Simulation summary

Pd5CuSn2 (Pbam) was studied in PBEsol, where its bulk modulus equals 173 GPa. RbSc2Ti3N6 (P-3m1) was studied in r²SCAN, where its bulk modulus equals 188 GPa. Li5ScF8 (P4332) was studied in r²SCAN, where its bulk modulus equals 55 GPa. Within r²SCAN, Sc2S3 (P-1) is found to have a bulk modulus of 71 GPa. alpha-GaGeTe was studied in r²SCAN+rVV10, where its bulk modulus equals 33 GPa. Within r²SCAN+rVV10, Ba2SrBeO4 (P-3c1) is found to have a bulk modulus of 83 GPa. Within r²SCAN, CuZn2Ta2N5 (Cmc2_1) is found to have a bulk modulus of 153 GPa. AlSbO3 (R-3) was studied in r²SCAN+rVV10, where its bulk modulus equals 49 GPa. LuNiGe (Pnma) was studied in r²SCAN, where its bulk modulus equals 124 GPa. Within r²SCAN, MnBe2As2 (P-3m1) is found to have a bulk modulus of 85 GPa. Zn19Hf20N40 (Cm) was studied in r²SCAN, where its bulk modulus equals 191 GPa. Within r²SCAN, BaRh2SiAs (Cmcm) is found to have a bulk modulus of 79 GPa. Al2Mo3O12 (Ia-3d) was studied in r²SCAN+U+rVV10, where its bulk modulus equals 70 GPa. ReRuB3 (P6_3mc) was studied in r²SCAN, where its bulk modulus equals 336 GPa. Within r²SCAN, Pt3Sn5Ge (I-4m2) is found to have a bulk modulus of 110 GPa. Within r²SCAN+rVV10, beta′-As2Te3 (P21/m) is found to have a bulk modulus of 25 GPa. In experiments on As2Te3 (C2/m), the bulk modulus is 24 GPa (powder, high-pressure X-ray diffraction). Within r²SCAN, CsLa2Ni4As4O2 (I4/mmm) is found to have a bulk modulus of 62 GPa. Li2Y14IrO14I18Cl (P-1) was studied in r²SCAN, where its bulk modulus equals 31 GPa. Within r²SCAN+U, LiCrF6 (R-3) is found to have a bulk modulus of 19 GPa. Within r²SCAN, Cd17Al2Si6O32 (P-1) is found to have a bulk modulus of 116 GPa. Within r²SCAN, LaGdUO6 (P-3m1) is found to have a bulk modulus of 167 GPa. Within r²SCAN+rVV10, ZrS3 (P2_1/m) is found to have a bulk modulus of 43 GPa. K2Ni3O7 (P-1) was studied in PBEsol, where its bulk modulus equals 80 GPa. Within r²SCAN+rVV10, hexagonal GaTe (P6_3/mmc) is found to have a bulk modulus of 26 GPa. When GaTe (C2/m) is measured, the bulk modulus is 36.1 GPa (high-pressure diffraction). Within r²SCAN+U, BaMgNi3O8 (R-3m) is found to have a bulk modulus of 95 GPa. KSc2Ta7C9 (P4/mmm) was studied in r²SCAN, where its bulk modulus equals 143 GPa. Mg3Zn11O14 (R3) was studied in r²SCAN+rVV10, where its bulk modulus equals 191 GPa. Zr3WRe5 (R-3m) was studied in r²SCAN, where its bulk modulus equals 258 GPa. Within r²SCAN, Sc3Mo2Si3 (P6_3/mcm) is found to have a bulk modulus of 147 GPa. Within r²SCAN+rVV10, Nb3SeS3 (Cm) is found to have a bulk modulus of 111 GPa. Within r²SCAN, AlRhF6 (P21/c) is found to have a bulk modulus of 59 GPa. Within r²SCAN, TiMnCo (Cmcm) is found to have a bulk modulus of 134 GPa.